First-principles data

We ran rev-vdW-DF2 on GaAl4InSe5S (#8) and found that its volume per atom is 25 Å^3/atom.
When KN3 (I4/mcm) is measured, the volume is 16.62 Å³/atom (diffraction). When KN3 (R-3m) is calculated with PET-OMat-S (machine-learned potential), the volume per atom is 21 Å^3/atom.
We ran BEEF-vdW on GaSiP (#8) and found that its volume per atom is 21 Å^3/atom.
When La2Fe3 (P-3m1) is calculated with PET-OMat-S (machine-learned potential) (remark: doubtful: it relaxed to a cell whose proportions differ from the given one's by over 8%), the volume per atom is 25 Å^3/atom.